| compound | symmetry | method | remark | result | experimental value |
|---|---|---|---|---|---|
| orthorhombic indium monosulfide | Pnnm, #58 | HSE06 | - | calculated smallest direct gap 2.42 eV | smallest direct gap 2.58 eV (orthorhombic, single crystal, 10 K, optical absorption) |
| NaPS2 | Cm, #8 | HSE06 | - | calculated smallest direct gap 1.66 eV; ρ_calc 2.20 g/cm³; energy above the convex hull of competing phases 264 meV per atom | - |
| sodium hydroxide | Amm2, #38 | HSE06 | - | calculated smallest direct gap 5.27 eV | - |
| LaHo3S6 | P21/m | r2SCAN | 4f levels left out | calculated smallest direct gap 1.37 eV | - |
| Zn2(Se2)2·11H2O | P21 | r²SCAN+rVV10 | - | calculated smallest direct gap 2.14 eV | - |
| Rb-Sr-Hg-Bi compound RbSrHgBi | F-43m, #216 | HSE06 | - | calculated smallest direct gap 1.21 eV | - |
| MgZnTaN3 | C2/m | HSE06 | - | calculated smallest direct gap 2.34 eV; ρ_calc 8.31 g/cm³; energy above the convex hull of competing phases 82 meV per atom | - |
| K2PdBr3Cl | Amm2, #38 | HSE06 | - | calculated smallest direct gap 2.52 eV | - |
| CuMgVO4 | Cmcm | HSE06 | - | calculated smallest direct gap 2.84 eV | - |
| Sr-Pb compound Sr2Pb | Pnma, #62 | HSE06 | - | calculated smallest direct gap 0.28 eV | - |
| cesium sodium tantalum sulfide (Cs2NaTaS4) | Cmc2_1, #36 | HSE06 | - | calculated smallest direct gap 3.73 eV | - |
| Ca3Bi2Br6 | R-3m | HSE06 | - | calculated smallest direct gap 1.11 eV | - |
| Na4ClF5 | R-3m, #166 | HSE06 | - | calculated smallest direct gap 3.91 eV | - |
| PbBr2 | P21/c | HSEsol | - | calculated smallest direct gap 3.64 eV; ρ_calc 6.12 g/cm³ | PbBr2 (Pnma): band gap 4.1 eV (8 K, two-photon excitation spectroscopy), density 6.66 g/cm³ |
| CsKSe | Pnma | PBE | - | calculated smallest direct gap 2.05 eV | - |
| carbonyl sulfide | R3m, #160 | HSE06 | - | calculated smallest direct gap 6.28 eV | - |
| CaMgBiI | P-3m1 | HSE06 | - | calculated smallest direct gap 2.14 eV | - |
| LiVTe2O9 | P-1, #2 | r²SCAN+U | - | calculated smallest direct gap 2.57 eV | - |
| zinc indium sulfide | Imma, #74 | PBE | - | calculated smallest direct gap 0.55 eV | ZnIn2S4 (hexagonal, P63mc): band gap 2.4 eV (powder, UV-vis diffuse reflectance) |
| LiSbS2 | Pnma | HSE06 | - | calculated smallest direct gap 2.40 eV | - |
| potassium tantalum oxide (KTaO2) | P6_3/mmc, #194 | HSE06 | - | calculated smallest direct gap 1.93 eV; ρ_calc 8.37 g/cm³ | - |
| NbTe2Cl6 | C2/m, #12 | HSE06 | - | calculated smallest direct gap 1.62 eV | - |
| NaTl2VCl6 | C2/m | r²SCAN+U | - | calculated smallest direct gap 1.66 eV | - |
| Sr2CoSbO6 | P2_1/c, #14 | r2SCAN | - | calculated smallest direct gap 0.91 eV | - |